Crystal & Symmetry & System & lab value & Theory & Remark & Result \\
\hline
bond scission of adsorbed CH2NH2 that gives CH2* and NH2* on Si-terminated WSi2(112) with the tetragonal crystal structure & - & - & - & harmonic transition-state theory on r²SCAN+rVV10//rev-vdW-DF2 & the same calculation in rev-vdW-DF2 missed its lab check on barriers & log10 of the forward rate constant in s⁻¹ (200 °C) 3.0; log10 of the forward rate constant in s⁻¹ (300 °C) 4.7; log10 of the forward rate constant in s⁻¹ (400 °C) 6.0 \\
bare Ru(0001) & - & reaction WF5* → WF4* + F* (further dissociation; following WF6 → WF5* + F*; the grafted W is bonded to three Ru of the surface), 1.01 nm² cell & - & r²SCAN+rVV10 & - & zero-point correction to the activation barrier -0.01 eV; zero-point correction to the reaction energy -0.02 eV \\
gaseous RuMeF3 & - & name: trifluoro(methyl)ruthenium & - & CCSD(T)//ωB97X-D3(BJ) & not checked against measurements & anion vertical detachment energy 3.93 eV \\
LiCu2P2 & I4/mmm & - & a = 3.887, c = 9.55 Å (diffraction) & r²SCAN & - & lattice constant a 3.857 Å; lattice constant c 9.489 Å \\
polar orthorhombic (Pca21) ZrO2 with Ce on 3.12% of the cation sites & - & stress-free, one quasi-random Zr31CeO64 cell, uniform polarization reversal with oxygen crossing the cation planes, through Pbcm & - & HSE06 on r²SCAN+rVV10 geometries & - & theoretical band gap (at the transition state) 4.06 eV \\
clean TiN(100) & - & (benzene)(1,3-cyclohexadiene)ruthenium adsorbed on a full inhibitor layer of aniline (bound by aniline → C6H6N* + ½ H2; 4.5 per nm²), less one molecule per cell,, 1.78 nm² surface unit cell & - & transition-state theory on r²SCAN+rVV10 & not checked against measurements; its electronic state is in doubt; with estimated vibrations & Arrhenius activation energy of molecular desorption (250 °C) 0.57 eV; log10 of the prefactor of molecular desorption in s⁻¹ (250 °C) 17.9; log10 of the rate constant of molecular desorption in s⁻¹ (150 °C) 11.2; log10 of the rate constant of molecular desorption in s⁻¹ (250 °C) 12.5 \\
TaN & P-6m2 & unsupported Ø 0.99 nm nanowire with [10-10] axial orientation, made, 36 atoms per unit cell, composition Ta18N18 & - & r²SCAN & - & share of the bulk's bonds lost in the ideal cut (bonds of up to 2.67 Å) 24 %; share of undercoordinated atoms in the ideal cut 61 % \\
amorphous HfO2 with 6.7 OH per nm² & - & full inhibitor layer of aniline (bound by aniline + OH* → C6H6N* + H2O), 1.19 nm² cell, 4.2 molecules per nm² & - & r²SCAN+rVV10 & this method missed its lab check on layers' densities and losses; one patch of a glass that a learned potential made; the full layer is unfavourable at 200 °C and 100 Pa & mean reaction energy per molecule 0.38 eV; reaction energy of putting back the most weakly held molecule 0.74 eV \\